Q: What does LDA give for trigonal S5 Se1 Zn6 [No. 156]?
A: The cell parameter a is 3.772 Å, the c is 18.53 Å, the theoretical density is 4.593 g/cm3 and the average nearest-neighbor distance is 2.300 Å.

Experimentally, unstrained Cs2PdF6 (cubic, Fm-3m) has a = 9 Å (X-ray powder diffraction).
Task: estimate the r2SCAN result for Cs2PdF6 [Fm-3m] (+1% uniaxial strain along [111]).
Answer: cell parameter a 8.996 Å, theoretical density 4.436 g/cm3, average nearest-neighbor distance 2.205 Å, shortest Pd nearest-neighbour distance 1.925 Å, maximum distance from Pd to its first-shell neighbors 1.925 Å and mean transverse strain ε_trans -0.302 %

In the lab, unstrained Pr2CuO4 (tetragonal, I4/mmm) shows a = 3.95, c = 12.17 Å.
Task: estimate the PBE result for T′-praseodymium cuprate [No. 139] (+2.4% (001) biaxial strain).
Answer: cell parameter a 4.066 Å, c 11.78 Å, theoretical density 6.982 g/cm3, average nearest-neighbor distance 2.225 Å, shortest Cu nearest-neighbour distance 2.033 Å and maximum distance from Cu to its first-shell neighbors 2.033 Å

Task: estimate the r2SCAN result for monoclinic Hf1 Si8 Ti1 V2 [No. 8].
Answer: cell parameter a 13.56 Å, unit cell dimension b 3.507 Å, c 7.092 Å, theoretical density 5.444 g/cm3, average nearest-neighbor distance 2.471 Å and angle between the a and c axes of the conventional cell 90.00 degrees

In experiments on unstrained Co1 Fe1 (phase not stated), the density is 8.3 g/cm³ (Permendur, nominal 50% Co).
Task: estimate the PBEsol result for orthorhombic Co1 Fe1 [No. 74] (+1.6% (001) biaxial strain).
Answer: cell parameter a 2.829 Å, unit cell dimension b 4.012 Å, c 7.849 Å, theoretical density 8.558 g/cm3, average nearest-neighbor distance 2.407 Å and shortest Co nearest-neighbour distance 2.407 Å

Q: What does PBE give for rhombohedral Cd1 In1 O4 Sc1 [No. 160] (at 6 GPa)?
A: The cell parameter a is 3.449 Å, the c is 27.85 Å, the theoretical density is 5.837 g/cm3, the average nearest-neighbor distance is 2.105 Å, the shortest Sc nearest-neighbour distance is 1.992 Å and the maximum distance from Sc to its first-shell neighbors is 2.122 Å.

Q: What does PBE give for rhombohedral Cd1 Te2 Zn1 [No. 160] (+1% (0001) biaxial strain)?
A: The cell parameter a is 4.562 Å, the c is 22.13 Å, the theoretical density is 5.409 g/cm3, the average nearest-neighbor distance is 2.734 Å, the shortest Zn nearest-neighbour distance is 2.675 Å and the maximum distance from Zn to its first-shell neighbors is 2.752 Å.

Task: estimate the PBEsol result for monoclinic I1 In1 Mg1 Se2 [No. 10].
Answer: cell parameter a 4.514 Å, unit cell dimension b 3.921 Å, c 8.159 Å, theoretical density 4.970 g/cm3, average nearest-neighbor distance 2.681 Å and angle between the a and c axes of the conventional cell 101.2 degrees

Q: What does PBEsol give for a free-standing 2D crystal of Cl1 Ga2 I1 Te2?
A: The cell parameter a is 4.120 Å, the unit cell dimension b is 5.842 Å, the average nearest-neighbor distance is 2.464 Å, the out-of-plane distance between the outermost atoms is 5.582 Å, the shortest Ga nearest-neighbour distance is 2.208 Å and the maximum distance from Ga to its first-shell neighbors is 2.655 Å.

In experiments on Zn3As2 (tetragonal), the density is 5.528 g/cm³.
Q: What does PBE give for Zn3As2 [Ia-3]?
A: The cell parameter a is 11.93 Å, the theoretical density is 5.417 g/cm3, the average nearest-neighbor distance is 2.484 Å, the shortest As nearest-neighbour distance is 2.474 Å and the maximum distance from As to its first-shell neighbors is 2.576 Å.

Task: estimate the r2SCAN result for rhombohedral La1 Y1 [No. 160] (-0.5% (0001) biaxial strain).
Answer: cell parameter a 3.685 Å, c 53.44 Å, theoretical density 5.417 g/cm3, average nearest-neighbor distance 3.613 Å, shortest La nearest-neighbour distance 3.629 Å and maximum distance from La to its first-shell neighbors 3.769 Å

Q: What does PBE+D3(BJ) give for trigonal Mo1 Se8 Ta2 W1 [No. 156] (-1.5% (0001) biaxial strain)?
A: The cell parameter a is 3.303 Å, the c is 25.50 Å, the theoretical density is 8.778 g/cm3, the average nearest-neighbor distance is 2.554 Å, the shortest Ta nearest-neighbour distance is 2.572 Å and the maximum distance from Ta to its first-shell neighbors is 2.572 Å.

Task: estimate the r2SCAN result for Ni3PtSi4 [Pm] (+2.4% uniaxial strain along [001]).
Answer: cell parameter a 5.226 Å, unit cell dimension b 3.363 Å, c 5.842 Å, theoretical density 7.820 g/cm3, average nearest-neighbor distance 2.308 Å and shortest Si nearest-neighbour distance 2.246 Å

In the lab, HgSe (F-43m) shows a density of 8.25 g/cm³ (300 K).
Task: estimate the PBE+D3(BJ) result for cinnabar-type mercury selenide.
Answer: cell parameter a 4.288 Å, c 9.772 Å, theoretical density 8.949 g/cm3 and average nearest-neighbor distance 2.552 Å

Task: estimate the PBE+D3(BJ) result for hexagonal Al1 B5 P6 [No. 189].
Answer: cell parameter a 5.758 Å, c 6.806 Å, theoretical density 2.268 g/cm3 and average nearest-neighbor distance 1.893 Å

In the lab, LiAg2In (Fm-3m) shows a = 6.57 Å (diffraction).
Q: What does PBEsol give for Heusler LiAg₂In [No. 225]?
A: The cell parameter a is 6.506 Å, the theoretical density is 8.139 g/cm3 and the average nearest-neighbor distance is 2.817 Å.